First-principles data

[DFT (PBEsol)] InMgPt2 (Fm-3m, cubic): mean atomic volume = 16.5 Å3/atom
[DFT (PBEsol)] Pt2Ru (C2/m, monoclinic): mean atomic volume = 14.4 Å3/atom
[MACE-MPA-0 (machine-learned potential)] CdMgSe5Zn3 (Imm2, orthorhombic): mean atomic volume = 25.6 Å3/atom
[DFT (PBEsol)] EuSn2 (P-3m1, trigonal): mean atomic volume = 29.3 Å3/atom
[SG4] scheelite-type scandium vanadate (I41/a, tetragonal): mean atomic volume = 10.3 Å3/atom [lab value: ScVO4 (I41/amd): volume 11.79 Å³/atom (296 K, diffraction)]
[BEEF-vdW] Fe2Ga3Ti3 (P-62m, hexagonal): mean atomic volume = 14.6 Å3/atom
[r2SCAN meta-GGA] Ag2InSb2Sn (R3m, rhombohedral), -1.5% uniaxial strain parallel to [0001]: mean atomic volume = 25.6 Å3/atom
[rev-vdW-DF2] AgRhS2 (R-3m, rhombohedral): mean atomic volume = 19.3 Å3/atom
[DFT-LDA] HfW5Ga2 (P-4m2): mean atomic volume = 15.4 Å3/atom
[HSE06 hybrid DFT] CoIr3 (Pm-3m, cubic) (remark: doubtful: a missing or small moment may come from starting with too little spin, or none): mean atomic volume = 13.1 Å3/atom
[r2SCAN+SOC] SrPtGe3 (I4mm), +3.6% uniaxial strain along [001]: mean atomic volume = 20.8 Å3/atom
[r2SCAN meta-GGA] CInV2 (P63/mmc, hexagonal): mean atomic volume = 13.2 Å3/atom
[rev-vdW-DF2] SrAuIn2Ge (I4mm): mean atomic volume = 24.9 Å3/atom
[SevenNet-l3i5 (machine-learned potential)] LaNbO6Sr2 (R-3, rhombohedral): mean atomic volume = 15.7 Å3/atom
[HSE06 hybrid DFT] ordered CaS0.75Se0.25 (P4/mmm, tetragonal), at 1.5 gigapascals: mean atomic volume = 23.3 Å3/atom
[MS-B86bl] thallium hexafluoroarsenate (R-3, rhombohedral): mean atomic volume = 18.5 Å3/atom
[MACE-MPA-0 (machine-learned potential)] Ge2PbSn (Pmc21, orthorhombic): mean atomic volume = 30.2 Å3/atom
[HSE06 hybrid DFT] Ag2Br4CsLi (I222, orthorhombic): mean atomic volume = 34.3 Å3/atom
[vdW-DF3-opt2] CLaMo2Si2 (P4/mmm, tetragonal): mean atomic volume = 16.3 Å3/atom
[PET-MAD-S 1.6 (machine-learned potential)] Cd3Hg3SeTe5 (P3m1, trigonal): mean atomic volume = 34.4 Å3/atom
[DFT (PBEsol)] Sn2TaTi3 (P-3m1, trigonal): mean atomic volume = 17.7 Å3/atom
[HSE06 hybrid DFT] Al4As2GeSe (I-42m, tetragonal) (remark: doubtful: two programs disagree under PBEsol): mean atomic volume = 23.4 Å3/atom
[PET-MAD-S 1.6+D3(BJ) (machine-learned potential)] BaCdH2O2At2 (Cm): mean atomic volume = 24.8 Å3/atom
[r2SCAN meta-GGA] Ge2MgP4Zn (I-4, tetragonal): mean atomic volume = 21.0 Å3/atom
[vdW-DF2] C3GeSi5Sn3 (Cm, monoclinic): mean atomic volume = 19.9 Å3/atom
[vdW-DF3-opt1] gallium monoxide (Imm2, orthorhombic), +1% uniaxial strain parallel to [010]: mean atomic volume = 15.3 Å3/atom
[LDA+U] HfK2O6Te (Fm-3m, cubic): mean atomic volume = 12.5 Å3/atom
[DFT-LDA] AuPbAs (P3m1): mean atomic volume = 23.0 Å3/atom
[HISS] CoPdNi2 (R3m) (remark: doubtful: the cell isn't fully relaxed): mean atomic volume = 13.0 Å3/atom
[MS0] IrPt2 (I4/mmm, tetragonal): mean atomic volume = 14.4 Å3/atom
[HSE12] C15 Co2Ti (Fd-3m, cubic): mean atomic volume = 11.7 Å3/atom [lab value: volume 12.55 Å³/atom (diffraction)]
[N12] HgSe2Te2Zn3 (P3m1, trigonal), -1.5% uniaxial strain parallel to [11-20]: mean atomic volume = 26.9 Å3/atom